Computed values

Cu3PS4 (space group Pmn21) was studied in hybrid DFT (HSE06), where its calculated band gap equals 2.29 eV.

Y2GeC (space group R-3m) was studied in DFT (LDA), where its formation energy equals -0.51 eV per atom.

Within hybrid DFT (HSE06), VAg (space group Pmma) is found to have a calculated band gap of 0.00 eV.

Rb2SeCl6 (space group Fm-3m) was studied in hybrid DFT (HSE06), where its formation energy equals -1.14 eV per atom.

L21 AlCu2Hf was studied in DFT (LDA), where its formation energy equals -0.37 eV per atom.

La3PAs2 (space group Immm) was studied in DFT-PBEsol, where its elastic Debye temperature equals 294.8 K.

Within PET-OMat-S (machine-learned potential), Mg2SiO4 (space group P-3m1) (+1.5% biaxial strain in the (0001) plane) is found to have a volume of 11.1 Å³ per atom. When unstrained Mg2SiO4 (Pnma) is measured, the volume is 10.34 Å³/atom (diffraction).

Within optB86b-vdW, Sr2SSe (space group P4/mmm) (-2.25% biaxial strain in the (110) plane) is found to have a volume of 27.6 Å³ per atom.

IrLa2 (space group Pnnm) was studied in DFT (r2SCAN), where its formation energy equals -0.68 eV per atom.

Within optB88-vdW, GaAlSrS4 (space group I222) is found to have a volume of 23.7 Å³ per atom.

InAl3Te4 (space group I-42m) was studied in DFT (r2SCAN), where its calculated band gap equals 0.00 eV.

Within DFT-PBEsol, BiLaO2Br2 (space group P4mm) is found to have a hole mass (harmonic mean over directions) of 1.485 m_e, a shear modulus (Hill average) of 26.47 GPa, a Young's modulus (Hill average) of 66.55 GPa, an elastic constant C11 of 126.0 GPa and an elastic constant C12 of 54.20 GPa.